First-principles data

| Crystal | Symmetry | System | lab value | Method | Remark | Result |
|---|---|---|---|---|---|---|
| intermetallic Ni9Pt2Pd | P4/mmm, #123 | - | - | EAM (force field) | - | volume per atom 11.6 Å³ per atom |
| Pb3SiGe4 | P3m1, #156 | - | - | DFT (PBE) | - | E_f 0.22 eV atom⁻¹ |
| Ti2WSi2Ge4 | C2, #5 | +0.8% axial strain in the [010] direction | - | DFT (r2SCAN) | - | distance from tungsten to the furthest atom in its first coordination sphere 2.824 angstrom; average Poisson strain -0.117 % |
| NbVSe2Te2 | P-6m2, #187 | under 3 GPa | - | PBE+D3(BJ) | - | volume per atom 20.9 Å³ per atom |
| scandium lutetium tantalum oxide ScLuTa2O8 | P2, #3 | - | - | PET-OMat-S (machine-learned potential) | - | volume per atom 12.3 Å³ per atom |
| PbGa2ZrO6 | R32 | - | - | MACE-MPA-0 (machine-learned potential) | - | frequency of the lowest Γ-point optical mode (negative values denote imaginary frequencies) -259.7 cm⁻¹ |
| aluminum antimonide (AlSb) | F-43m, #216 | constrained to the GaSb lattice | unstrained AlSb (F-43m): highest zone-centre phonon 319 cm⁻¹ (infrared reststrahlen reflectivity) | DFT-LDA | without LO-TO splitting | top zone-centre optical mode 329 cm⁻¹ |
| indium gallium aluminum phosphide InGaAl3P5 | Imm2, #44 | under biaxial strain of +2.4% in the (010) plane | - | DFT (PBEsol) | - | volume per atom 22.0 Å³ per atom |
| Ba2OI2 | Cmmm, #65 | -2% axial strain in the [010] direction | - | DFT (PBE) | - | energy relative to the unstrained structure 1.127 meV per atom; axial stress under uniaxial loading (tensile positive) -0.471 GPa |
| Cu2Cr2PAs | P4mm | - | - | DFT (PBEsol) | - | volume per atom 12.8 Å³ per atom |
| lithium chromium oxide Li3Cr4O8 | R-3m, #166 | - | - | PBE+U | - | lattice parameter a 5.920 angstrom; unit cell dimension c 14.58 angstrom |
| magnesium silicon nitride (MgSiN2) | R3m, #160 | - | - | PW91 | - | E_f -1.01 eV atom⁻¹ |
| In3GaSe3S | - | 2D sheet | - | revPBE+D3(BJ) | - | CBM effective mass 0.20 m₀ |
| HfTiN2 | C2/m | - | - | MS2 | doubtful: it includes the strain energy of another functional's geometry | E_f -1.83 eV atom⁻¹ |
| barium germanate (BaGeO3) | P63mc, #186 | - | - | DFT (PBEsol) | - | E_f -2.26 eV atom⁻¹ |
| Sb3AsSe3 | R3m, #160 | -2.4% axial strain in the [1-100] direction | - | r2SCAN+rVV10 | doubtful | harmonic mean of the directional hole effective masses 0.833 m₀ |